DFT results

DFT (PBEsol) gives BaMgCo<sub>5</sub>P<sub>2</sub> (#123) an average volume per atom of 14.8 A^3/atom.
HSE06 hybrid DFT gives Np (#129) (biaxially strained by +2% in the (001) plane) an average volume per atom of 18.2 A^3/atom. Experiment gives unstrained Np (Pnma) a volume of 19.22 Å³/atom (diffraction).
rigid-ion Morse (force field) gives LiMgFeO3 (Imm2) an average volume per atom of 8.8 A^3/atom.
CHGNet 0.3.0 (machine-learned potential) predicts that K<sub>2</sub>CuC<sub>2</sub>O<sub>6</sub> (#43) (P = 9 GPa) has an average volume per atom of 11.7 A^3/atom. In experiments on K2CuC2O6 (Fdd2) at ambient pressure, the volume is 14.11 Å³/atom (diffraction).
optPBE-vdW predicts that MgSc<sub>2</sub>SiO<sub>6</sub> (#187) has an average volume per atom of 11.0 A^3/atom.
DFT (PBEsol) predicts that CrNb<sub>2</sub>CN<sub>2</sub> (#164) has an average volume per atom of 10.0 A^3/atom.
PBEsol+U predicts that LaLi2Au3 (P4/mmm) has an average volume per atom of 18.2 A^3/atom.
rVV10 predicts that CH3GeNO (Pnma) has an average volume per atom of 12.5 A^3/atom.
rev-vdW-DF2 predicts that PdAlF<sub>6</sub> (#12) has an average volume per atom of 12.2 A^3/atom.
r2SCAN meta-GGA gives Ti10Mn8FeMo (I4/mmm) (remark: doubtful: the cells may be in different spin or electronic states, so their differences needn't come from the stated change) an average volume per atom of 13.2 A^3/atom.
r2SCAN meta-GGA gives Zr2FeRh (Fm-3m) an average volume per atom of 17.2 A^3/atom.
DFT (PBEsol) predicts that alpha-ThSi2-type LaSi<sub>2</sub> has an average volume per atom of 21.0 A^3/atom.